Simulation summary

According to r2SCAN with HSE06 band edges, Be on B's site in Lu3B5O12 (Pmna) (site 8i at 0.2 0.47 0.85) (remark: further charges may be stable) has a zero-phonon line (ZPL) for electron capture at q = 0 of 5.81 eV, a structural relaxation energy after a defect of charge 0 captures an electron of 1.24 eV, an average phonon energy for electron capture in charge state 0 of 86 meV, a Huang–Rhys factor S (lower bound, electron capture, q = 0) of 14.4, a classical barrier for electron capture by multiphonon emission at a center of charge 0 of 4.22 eV and a PL peak position for radiative electron capture by the 0 charge state of 4.57 eV.

In experiments on W (Im-3m), the mean surface energy is 2.9 J/m² (crystal-vapor). According to r2SCAN meta-GGA, the (1 0 0) face of cubic W (Pm-3n, no. 223) (terminated by a half layer of W over 3 W) has a surface energy σ of 3.65 J/m^2.

At the r2SCAN meta-GGA level, a random alloy of In1.25Sc0.75O3 (Ia-3) shows an average In–O nearest-neighbor distance of 2.18 angstrom and an average Sc–O nearest-neighbor distance of 2.13 angstrom.

According to r2SCAN meta-GGA, a dilute solid solution of manganese in tetragonal In5 La9 Ru4 (I4/mmm, no. 139) (remark: it replaces In) has a solution enthalpy at the solid solubility limit of 0.73 eV, a ΔV on adding the solute of -3.8 Å³ per solute atom and a magnetic moment m of the solute of 4.1 μ_B.

According to RPA+ on HSE06's orbitals, diffusion of interstitial Mg in zinc-blende ZnTe (q = +2) (remark: this method missed its lab check) has an Em (3D) of 0.58 eV.

According to r2SCAN with HSE06 band edges, a N self-interstitial (N_{i}) in zinc-blende AlN (optimal growth conditions for forming the defect) (remark: further charges may be stable) has a formation energy (charge +3, Fermi level at VBM) of 2.79 eV, a formation energy (charge +2, Fermi level at VBM) of 2.82 eV, a formation energy (charge +1, Fermi level at VBM) of 3.52 eV, a formation energy (charge 0, Fermi level at VBM) of 5.96 eV and a formation energy (charge -1, Fermi level at VBM) of 9.14 eV.

At the r2SCAN with HSE06 band edges level, Ta replacing W (Ta_{W}) in triclinic Li2 O7 W2 (P-1, no. 2) (on the 2i (0.19, 0.95, 0.84) site) (remark: further charges may be stable) shows a (2+/+) level relative to the valence band maximum of 0.72 eV, a (2+/+) level's depth below the conduction band minimum of 4.39 eV, a (+/-) level relative to the valence band maximum of 1.34 eV and a (+/-) level's depth below the conduction band minimum of 3.77 eV.

According to r2SCAN meta-GGA, cubic ordered GaAs0.875P0.125 (F-43m, no. 216) has a Ga–P nearest-neighbor distance of 2.40 angstrom and a Ga–As nearest-neighbor distance of 2.44 angstrom.

At the r2SCAN meta-GGA level, a neutral Ru vacancy defect (Vac_{Ru}) in TiSi2-type RuAl2 (Ru-rich regime) shows a ΔEf of 4.06 eV.

According to r2SCAN+rVV10 with HSE06 band edges, Cl replacing S (Cl_{S}) in 1T-TiS2 (optimal growth conditions for forming the defect) has a defect formation energy E^f for a mid-gap Fermi level of -0.06 eV.

According to r2SCAN meta-GGA, the (1 1 0) face of CsCl-type ScAu (terminated by ScAu over ScAu) has a surface energy σ of 1.22 J/m^2.

At the r2SCAN+rVV10 with HSE06 band edges level, a H interstitial (H_{i}) in orthorhombic Al1 Sr2 Te5 Y1 (Cmc21, no. 36) shows a (+/-) level relative to the valence band maximum of 0.79 eV and a (+/-) level's depth below the conduction band minimum of 0.98 eV.

According to HSE06 hybrid DFT, Ge on Si's site next to Se on Si's site in diamond cubic Si (Fd-3m) has a defect magnetic moment μ in the q = +2 state of 0 μ_B, a defect magnetic moment μ in the q = +1 state of 1 μ_B and a defect magnetic moment μ in the q = 0 state of 0 μ_B.

At the r2SCAN meta-GGA level, a random alloy of AlRhO3 (R-3c) shows an alloy mixing energy E_mix of 54.7 meV per atom, an enthalpic interaction parameter of 0.547 eV per shared site, a mass density of 6.16 g cm⁻³ and a relative volume of mixing ΔV_mix/V_Vegard of 0.9 %.

According to r2SCAN meta-GGA, the (2 0 1) face of triclinic O10 Ru3 Sr2 (P-1, no. 2) (terminated by RuO6 (out of Ru2O10) over O and, on the other side, terminated by RuO4 (out of Ru2O10) over O) has an average surface energy of 1.03 J/m^2 and a mean tensile surface stress averaged over in-plane directions of 0.8 N/m.

At the r2SCAN meta-GGA level, the (1 0 1) face of orthorhombic Au1 Ca1 Sn1 (Imm2, no. 44) (terminated by a half layer of Ca over Ca and 2 Sn and, on the other side, terminated by a half layer of Ca over 2 Au) shows an average surface energy of 0.99 J/m^2 and a mean tensile surface stress averaged over in-plane directions of -0.5 N/m.

According to r2SCAN meta-GGA, the (0 0 1) face of orthorhombic La1 Sn2 (Cmmm, no. 65) (terminated by 3 Sn over La2Sn) has a vacuum work function of 4.71 eV.

At the r2SCAN+U level, the (100) surface of Cs2NaMnF6 (C2/m) (ending in Cs over F and Cs, from the bulk band edges) shows a VBM depth below vacuum of 4.65 eV.

According to r2SCAN meta-GGA, the (1 1 0) face of orthorhombic La1 Pt1 Si2 (Cmcm, no. 63) (terminated by La over Si) has a directionally averaged tensile surface stress of 1.7 N/m.

As measured, In2S3 (beta, tetragonal, I41/amd) has a band gap of 2.0 eV (single crystal, optical absorption). According to r2SCAN meta-GGA, epsilon-In2S3 has a calculated band-gap energy of 1.01 eV.

According to r2SCAN+rVV10 with HSE06 band edges, Sn on In's site in AgInTe2 (I-42d) has a number of singly occupied orbitals in the +1 charge state of 0.00 and a number of singly occupied orbitals in the 0 charge state of 1.

According to r2SCAN+rVV10 with HSE06 band edges, Cu on Ag's site in AgCuAl2Te4 (I-42m) (in the growth that favours it most) has a formation energy (charge 0, Fermi level at VBM) of -0.07 eV.

At the r2SCAN meta-GGA level, the (0 1 1) face of orthorhombic Li1 O2 Tb1 (Pnma, no. 62) (terminated by O over Li) shows a surface energy σ of 1.05 J/m^2.

At the r2SCAN+rVV10 with HSE06 band edges level, O on Sb's site in SrCaMgSbAs (Cmc21) shows a number of singly occupied orbitals in the +1 charge state of 0.00, a number of singly occupied orbitals in the 0 charge state of 1 and a number of singly occupied orbitals in the -1 charge state of 0.00.

According to HSE06 hybrid DFT, the (1 0 1) face of orthorhombic Sb1 Sc1 Te3 (Pnma, no. 62) (terminated by Sb over a half layer of Te and Te, from the bulk band edges) has a VBM depth below vacuum of 4.50 eV.

According to r2SCAN meta-GGA, a neutral Pd vacancy defect (Vac_{Pd}) in orthorhombic Mn3 Pd5 (Cmmm, no. 65) (2b lattice site, (x, y, z) = (0.5, 0, 0), Pd-rich chemical potential limit) has a ΔEf without atomic relaxation of 1.68 eV and a change in total magnetic moment of 0.4 μ_B.

At the r2SCAN meta-GGA level, the (0 1 1) face of orthorhombic Ca1 Sb4 V3 (Fmmm, no. 69) (terminated by Sb over Sb) shows an atom-projected moment m of the V atoms closest to the surface of 2.15 μ_B.

At the r2SCAN meta-GGA level, the (1 0 0) face of tetragonal Er1 Zn12 (I4/mmm, no. 139) (terminated by a half layer of Zn over ErZn4) shows a vacuum work function of 4.34 eV.

At the HSE06 hybrid DFT level, the (110) surface of In3GaP4 (P-43m) (ending in P over 2 In, from the bulk band edges) shows an electron affinity χ of 3.96 eV.

At the r2SCAN with HSE06 band edges level, a Cu vacancy defect (Vac_{Cu}) in rhombohedral Br1 Cu1 O2 Sr2 (R-3m, no. 166) shows a number of singly occupied orbitals in the 0 charge state of 1 and a number of singly occupied orbitals in the -1 charge state of 0.00.

According to HSE06 hybrid DFT, the Al-As pair (Al_{Ga}–As_{N}) in wurtzite GaN (P63mc, no. 186) has a (2+/+) level relative to the valence band maximum of 0.04 eV, a (2+/+) level's depth below the conduction band minimum of 3.16 eV, a (+/0) level relative to the valence band maximum of 0.45 eV and a (+/0) level's depth below the conduction band minimum of 2.75 eV.

According to r2SCAN meta-GGA, a self-trapped electron polaron in orthorhombic Sc2Mo3O12 has a trapping energy of 0.59 eV, a depth of the level below the bottom of the conduction band of 1.67 eV, a lattice distortion energy of 1.08 eV and an activation energy for hopping of 0.20 eV.